How well do first-principles methods describe ilmenite-type NaNbO3 (R-3)?

Lattice constant a. Calculations give 5.382 Å with PBE, 5.342 Å with r2SCAN and 5.33 Å with PBEsol. Measurements give 5.335 Å (diffraction) and 5.343 Å (time-of-flight powder neutron diffraction).

Volume. Calculations give 12.45 Å³/atom with PBEsol+D3(BJ)-ATM, 12.99 Å³/atom with AM05, 12.88 Å³/atom with HSE06, 13.52 Å³/atom with PET-OMat-S (machine-learned potential), 12.8 Å³/atom with r2SCAN, 12.31 Å³/atom with LDA, 13.84 Å³/atom with SOGGA11, 12.88 Å³/atom with PBE+D3(BJ)-ATM, 13.01 Å³/atom with MACE-MPA-0+D3(BJ) (machine-learned potential), 12.99 Å³/atom with SevenNet-0+D3(BJ) (machine-learned potential), 12.76 Å³/atom with PET-MAD-S 1.6 (machine-learned potential), 13.29 Å³/atom with PBE, 12.8 Å³/atom with PBEsol and 13.47 Å³/atom with SevenNet-l3i5 (machine-learned potential). In the lab it is 12.83 Å³/atom (diffraction).

Lattice constant c. Calculations give 15.54 Å with r2SCAN, 15.61 Å with PBEsol and 15.86 Å with PBE. In the lab it is 15.611 Å (powder, Powder X-ray Rietveld refinement) and 15.649 Å (time-of-flight powder neutron diffraction).